Calculated properties

We ran PBE on 9R lithium (R3̄m, rhombohedral) and found that its mean density of states in a window of roughly ±0.4 eV centred on EF is 0.472 states/eV per atom and its structural energy difference ΔE relative to the bcc phase is -1.09 meV/atom.
We ran MACE-MPA-0 (machine-learned potential) on WV2 (Fd-3m) and found that its polycrystalline longitudinal sound velocity is 5.666 km s⁻¹, its shear sound speed (polycrystalline) is 3.023 km s⁻¹ and its Debye temperature from elastic wave velocities is 413.7 K.
We ran PET-OMAD-S (machine-learned potential) on Al₂As₂GaP (I4̄m2, tetragonal) and found that its C44 is 50.03 GPa, its ν_VRH is 0.273, its Vickers hardness (empirical model) is 5.745 GPa, its polycrystalline longitudinal sound velocity is 5.635 km s⁻¹, its shear sound speed (polycrystalline) is 3.151 km s⁻¹ and its Debye temperature from elastic wave velocities is 372.7 K.
We ran PBEsol on tetragonal platinum(II) sulfide (-0.5% uniaxial strain along [001]) and found that its cell parameter a is 3.479 Å, its unit-cell parameter c is 6.036 Å, its mass per unit volume is 10.32 g/cm³, its avg. NN distance rNN is 2.303 Å, its shortest S–X distance (X in the first shell) is 2.303 Å and its longest S bond length in the first coordination shell is 2.303 Å. Experimentally, unstrained PtS (P42/mmc) has a density of 10.04 g/cm³ (298 K). Experimentally, unstrained PtS (cooperite, P42/mmc) has a = 3.47, c = 6.12 Å.
We ran HSE06 on As₂GaIn (R3m, rhombohedral) (on the lattice of InGaP2) and found that its theoretical band-gap energy is 1.1 eV. Experiment gives Ga0.5In0.5As (alloy) a band gap of 0.8 eV (polycrystal, 100 K, direct, n = 5e16 to 2.5e18 cm-3, photoconductivity).
We ran RPBE on layered lithium cobalt oxide (-0.75% biaxial strain in the (0001) plane) and found that its strain energy Es is 0.996 meV/atom and its average in-plane stress (tensile positive) is -2.980 GPa.
We ran AM05+SOC on zinc-blende CdTe (F-43m) (-0.5% biaxial strain in the (110) plane) and found that its volume is 35 Å³/atom. When unstrained CdTe (F-43m) is measured, the volume is 34.01 Å³/atom (diffraction).
We ran PBEsol on hexagonal close-packed zinc and found that its ρph(300 K) in the ab plane is 5.413 uOhm cm, its phonon contribution to the c-axis resistivity at 300 K is 6.012 uOhm cm, its electron-phonon coupling constant λ is 0.425 and its conduction-electron mean free path at 300 K is 17.93 nm. In experiments on it, the resistivity is 5.83 μΩ cm (hexagonal, in the basal plane), the resistivity is 5.83 μΩ cm (single crystal, along c, 273 K) and the electron–phonon coupling constant is 0.38 (hcp).
When CaSn (Cmcm, orthorhombic) (on the lattice of BaSn) is calculated with PBEsol, the mean density of states in a window of roughly ±0.2 eV centred on EF is 0.539 states/eV per atom and the Fermi velocity averaged over the Fermi surface is 3.871 10⁵ m/s.
When B₈Hf₃Nb (P6/mmm, hexagonal) is calculated with PET-OMAD-S (machine-learned potential), the volume is 10 Å³/atom.
We ran SevenNet-0 (machine-learned potential) on hexagonal vanadium diboride and found that its volume is 8 Å³/atom. In experiments on it, the volume is 7.82 Å³/atom (diffraction).
When Al₃As₂Sb (I4̄m2, tetragonal) is calculated with PBEsol (remark: without LO-TO splitting), the highest phonon wavenumber at q = 0 (without LO–TO splitting) is 365 cm-1.
When InN₂Sc (P4̄m2, tetragonal) (+0.5% biaxial strain in the (001) plane) is calculated with rSCAN, the me* is 0.28 m₀.
We ran PBEsol on zinc germanium nitride (R3̄m, rhombohedral) (-1.2% biaxial strain in the (0001) plane) and found that its strain energy Es is 4.788 meV/atom and its average in-plane stress (tensile positive) is -6.670 GPa.
When gallium phosphide is calculated with revPBE, the directionally averaged hole effective mass (harmonic mean) is 0.222 m₀. As measured, it has a hole mass of 0.6 m_e (weighted average).
When GaAlO3 (R3m) (+1.5% biaxial strain in the (0001) plane) is calculated with HSE06@PBE, the theoretical minimum direct band gap is 4.016 eV. Experimentally, GaAlO3 (alloy, R-3c) has a band gap of 6.45 eV (film, XPS energy-loss onset).